Simulation summary

At the GGA-PBE level, trigonal Te (P3121) (+2% biaxial strain in the (0001) plane) (remark: without LO-TO splitting) shows a highest zone-center phonon frequency of 133 cm⁻¹. Experimentally, unstrained Te (P3221) has a highest zone-centre phonon of 141 cm⁻¹ (Raman at room temperature). At the GGA-PBEsol level, HfGeW2O10 (Pmm2) (-2% biaxial strain parallel to (001)) (remark: doubtful) shows an energy relative to the unstrained cell of 15.14 meV/atom. At the GGA-PBE level, RhCu (Pm-3m) shows a density of states within about 0.2 eV of the Fermi level of 1.260 states/eV per atom, a mean Fermi velocity of 3.248 10⁵ m/s, a spin polarisation near the Fermi level of -31.96 %, a shear modulus (Hill average) of 46.28 GPa, a Young's modulus (Hill average) of 128.1 GPa and a largest spin moment on one atom of 0.807 μB. At the rVV10 level, Pt2S3Se (P3m1) shows a volume of 20 Å³ per atom. According to GGA-PBE, InGaN2 (P3m1) has an elastic Debye temperature of 456.8 K. According to GGA-PBE, SnSi3Ge4 (Amm2) has a longest distance from Ge to its first shell of neighbours of 2.612 Å. At the GGA-PBE level, LaAgO2 (P63/mmc) (at 5 GPa) shows a volume of 19 Å³ per atom. According to RPBE, Al2Nb (P6/mmm) (on the lattice of Al2Mo) (remark: without LO-TO splitting) has a highest zone-center phonon frequency of 407 cm⁻¹. According to LDA, FeRhPtAl (Pmmm) has a calculated band gap of 0.0 eV. At the PET-OMat-S (machine-learned potential) level, Pb2TeS (R-3m) (ε_biax = +3% in the (0001) plane, all other strains zero) (remark: without LO-TO splitting) shows a highest zone-center phonon frequency of 143 cm⁻¹. According to PET-MAD-S 1.6+D3(BJ) (machine-learned potential), GeSi4C5 (I-4) (under uniaxial strain of -3% in the [110] direction) has an energy relative to the unstrained cell of 10.88 meV/atom and a uniaxial stress, positive in tension of -11.01 GPa. According to GGA-PBE, Si2GeC (Cm) (under uniaxial strain of +1% in the [010] direction) has a calculated band gap of 0.0 eV. At the PBE+D3(BJ) level, WZrS4 (P-6m2) shows an elastic constant C44 of 9.25 GPa. According to GGA-PBE, VW4Si10 (I4/mmm) (+1% biaxial strain parallel to (100)) has a lattice constant c of 39.69 Å, a density of 8.626 g/cm³, a mean distance to the nearest neighbour of 2.602 Å, a shortest distance from Si to its first shell of neighbours of 2.511 Å, a longest distance from Si to its first shell of neighbours of 2.702 Å and a strain normal to the (100) plane of -0.650 %. According to GGA-PBEsol, InGaAlN3 (Cm) (+1.5% biaxial strain in the (001) plane) has a longest distance from N to its first shell of neighbours of 2.163 Å and a strain normal to the (001) plane of -1.294 %. According to HSE06@PBE, LiNbO3 (C2/m) (+0.5% biaxial strain parallel to (001)) has a calculated smallest direct gap of 5.721 eV. When unstrained LiNbO3 (R3c) is measured, the smallest direct gap is 4.12 eV (optical absorption). According to GGA-PBE, a sheet of HfSe2 has an electron affinity of 4.9 eV. According to r²SCAN, Si3Ge2Sn (Imm2) (-2.4% biaxial strain in the (001) plane) has a volume of 22 Å³ per atom. At the GGA-PBEsol level, MnP-type PtGe shows a density of states within about 0.2 eV of the Fermi level of 0.245 states/eV per atom. According to LDA, Ag2CuIn (P3m1) (remark: doubtful: it includes the strain energy of another functional's geometry) has a formation energy of 0.2 eV per atom. According to LDA, HgAlO2 (R-3m) has a calculated band gap of 0.0 eV. At the GGA-PBEsol level, YPd4B (P6/mmm) shows a volume of 16 Å³ per atom. According to GGA-PBE, InSb (P-6m2) has a volume of 27 Å³ per atom. In experiments on InSb (F-43m), the volume is 33.98 Å³/atom (diffraction). According to GGA-PBE, 2H-Ge (remark: without LO-TO splitting) has a highest zone-center phonon frequency of 273 cm⁻¹. In the lab, it shows a highest zone-centre phonon of 299 cm⁻¹ (4-layer polytype, powder, Raman). At the PBE+D3(BJ) level, SbBr3 (C2/m) (-1.6% uniaxial strain along [100]) shows a longest distance from Sb to its first shell of neighbours of 2.832 Å and a mean transverse strain of 0.447 %. At the r²SCAN level, LaHfNO2 (Pmma) (at a pressure of 12 GPa) shows a hole mass (harmonic mean over directions) of 0.615 m_e. According to GGA-PBE, W4GaS8 (F-43m) (+0.75% biaxial strain parallel to (001)) has an energy relative to the unstrained cell of 0.909 meV/atom and a mean in-plane stress, positive in tension of 1.145 GPa. At the GFN1-xTB (tight binding) level, Bi2Te3 (R-3m) (ε_biax = +1% in the (0001) plane, all other strains zero) shows an energy relative to the unstrained cell of 2.472 meV/atom and a mean in-plane stress, positive in tension of 1.182 GPa. According to PBE+D3(BJ), WMo3S7Te (P3m1) (-1% biaxial strain in the (0001) plane) has an energy relative to the unstrained cell of 3.445 meV/atom and a mean in-plane stress, positive in tension of -2.873 GPa. According to HSE06@PBE, ZrMoO5 (Pm) (+1% biaxial strain parallel to (010)) has a calculated band gap of 2.6 eV. At the GGA-PBEsol level, ScAlO3 (P63/mmc) shows a bulk modulus of 206 GPa. In experiments on ScAlO3 (GdFeO3-type perovskite, Pnma), the bulk modulus is 218 GPa (isothermal, from high-pressure compression). At the r²SCAN level, a sheet of CdSn3O4 (remark: doubtful) shows an ionization potential of 4.7 eV.